Simulation summary

formula  space group  case  experimental value  theory  remark  result
K2ClBr  R-3m  (10-10) surface, 3.8 Å film  -  HSE06@PBE  -  calculated band gap 4.44 eV
SnZnCdO4  Pmc2_1  N_O center (site 1 of 4), 12.5% N  -  r2SCANh  doubtful: the moment doesn't fit the electron count, so bands are partly filled on this k-mesh  calculated gap between filled and empty levels 0.000 eV; net spin moment of the cell 1.167 μB; largest spin moment on one atom 0.780 μB
SiO2(100) surface  Pna2_1  5.1 Å film  SiO2 (amorphous): electron affinity 0.9 eV (300 K, approximate)  PBE+D4  -  electron affinity 1.90 eV
GaTe  R3m  2D slab, 3 layers  GaTe (C2/m): ionisation energy 4.95 eV  rev-vdW-DF2  doubtful  ionization energy 4.95 eV
SnCu3(0001) surface  P6_3/mmc  4.2 Å film  -  DFT-LDA  doubtful: it includes the strain energy of another functional's geometry  surface energy 1.58 J/m2
AlGa2SbAs2(010) surface  Imm2  8.3 Å film  -  SevenNet-0 (machine-learned potential)  -  surface energy 0.47 J/m2
Cu3Mg(11-20) surface  R-3m  5.4 Å film  -  PET-OMAD-S (machine-learned potential)  -  surface energy 1.17 J/m2
3R-WS2  R3m  2D slab, 2 layers  WS2 (R3m): ionisation energy 5.74 eV (film, 1 layer)  PBE+D3(BJ)  doubtful  ionization energy 5.19 eV